Computed values

* rhombohedral YOF (R-3m): r2SCAN+rVV10 theoretical band gap 5.46 eV [experiment: band gap 7.2 eV (powder)]